Calculated properties

compound & symmetry & case & experimental value & method & remark & atomic volume [Å^3/atom] \\
\hline
ErFeC$_2$ & Amm2 & - & - & SOGGA11 & - & 12.4 \\
TiAg8 & I4/mmm & - & - & DFT (r2SCAN) & - & 17.3 \\
Hf5CrN6 & C2/m & - & - & SevenNet-0 (machine-learned potential) & not the ground state & 11.3 \\
Ga$_2$Si$_2$Se$_7$ & C2/m & - & - & DFT (r2SCAN) & - & 25.7 \\
RuCoIr$_6$ & P4/mmm & pressure: 10 GPa & - & DFT (r2SCAN) & - & 13.4 \\
americium trichloride & P6$_3$/m & - & volume 24.86 Å³/atom (diffraction) & LDA+U & - & 23.2 \\
AlB$_3$N$_3$P & Imm2 & - & - & r2SCAN+D3(BJ) & - & 14.8 \\
Pd4In3 & I4/mmm & - & - & MACE-MPA-0 (machine-learned potential) & - & 18.2 \\
Ba$_2$TiPbO$_6$ & P4/mmm & - & - & DFT (r2SCAN) & - & 14.3 \\
ordered Hf$_{0.75}$Zr$_{0.25}$O$_2$ & P$\bar{4}$m2 & (110)-plane biaxial strain: -1% & - & DFT (PBEsol) & - & 10.7 \\
tellurium(I) iodide & P$\bar{1}$ & - & TeI (C2/m): volume 37.97 Å³/atom (diffraction) & PET-OMAD-S+D3(BJ) (machine-learned potential) & - & 33.3 \\
CuCoBr$_2$I$_2$ & P1 & - & - & MACE-MPA-0 (machine-learned potential) & - & 35.7 \\
Zr$_4$NiGaN$_2$ & P$\bar{6}$m2 & (0001)-plane biaxial strain: +0.75% & - & DFT (r2SCAN) & - & 15.6 \\
Cs$_3$Tl$_2$GaO$_6$ & C2/m & (010)-plane biaxial strain: +1.5% & - & DFT (r2SCAN) & - & 17.4 \\
CrRh$_2$ & Cm & - & - & DFT (PBEsol) & - & 12.8 \\
ordered Zr$_{0.5}$Ti$_{0.5}$WC$_2$ & C2/m & - & - & DFT (PBEsol) & - & 10.7 \\